Calculations on Fe2PtNiN (P4/mmm) (at 10 GPa) with M06-SX yield a magnetic moment of 1.39 μB/atom.

With rVV10, we obtain for C₁₁H₁₇NO₃ (#1) (remark: doubtful: the cell isn't fully relaxed) a formation energy of -0.29 eV/atom.

Calculations on C8H12Cl4N4O2V2 (P-1) (at 1 GPa) with rVV10 yield a magnetic moment of 0.06 μB/atom.

Calculations on C₁₈H₁₄O₂Se₂ (#2) (at 4 GPa) with r2SCAN+D3(BJ) yield a longest distance from Se to its first shell of neighbours of 1.868 Å and a change in volume of -16.64 %.

With PBEsol+SOC, we obtain for KU₂Te₆ (#71) (uniaxial [001] strain of +0.75%) a magnetic moment of 0.35 μB/atom.

With HSE06, we obtain for MgSiBi₂ (#123) (remark: doubtful: it includes the strain energy of another functional's geometry) a formation energy of 0.32 eV/atom.

Calculations on Pb₃O₄ (#55) with HISS yield a theoretical smallest direct gap of 3.102 eV and a hole mass (harmonic mean over directions) of 0.640 m_e.

Calculations on Rb₂NiCl₅ (#107) with r2SCAN yield a lattice constant a of 7.100 Å, a lattice constant c of 9.379 Å, a density of 2.858 g/cm³ and a mean distance to the nearest neighbour of 2.529 Å.

With DD-RSH-CAM, we obtain for InSe (#92) a theoretical band gap of 2.51 eV. In experiments on InSe (layered bulk crystal, polytype not specified, R3m), the band gap is 1.35 eV (optical transmission).

With HSE06, we obtain for CuAl2S3I (Cm) a formation energy of -0.98 eV/atom.

Calculations on pseudobrookite MgTi₂O₅ (+1.6% (010) biaxial strain, out-of-plane dimension fixed) with r2SCAN yield a mean distance to the nearest neighbour of 1.905 Å, a shortest distance from O to its first shell of neighbours of 1.815 Å and a longest distance from O to its first shell of neighbours of 2.221 Å.

Calculations on δ′-Ti2N (I41/amd) (-1.2% uniaxial strain along [001]) with WC yield a volume of 12.3 Å³/atom. In experiments on unstrained Ti2N (I41/amd), the volume is 12.58 Å³/atom (diffraction).

With PET-OMat-S (machine-learned potential), we obtain for Sn₂CuIn₂ (#12) a bulk modulus of 50 GPa.

With r2SCAN, we obtain for Ag8Ge (I4/mmm) a density of 9.973 g/cm³, a mean distance to the nearest neighbour of 2.887 Å, a lattice constant a of 8.784 Å, a lattice constant c of 4.038 Å and a mean distance from the Ag site to its 12 nearest neighbours of 2.904 Å.

Calculations on FeWP₂ (#187) with LAK (remark: doubtful: it includes the strain energy of another functional's geometry) yield an energy relative to the P63/mmc order of 67.97 meV/atom.

With HISS, we obtain for Mn₂Co₃Au₃ (#47) (remark: doubtful: it relaxed to a cell whose proportions differ from the given one's by over 8%) a density of states within about 0.2 eV of the Fermi level of 0.283 states/eV per atom, a spin polarisation near the Fermi level of -22.38 % and a largest spin moment on one atom of 4.463 μB.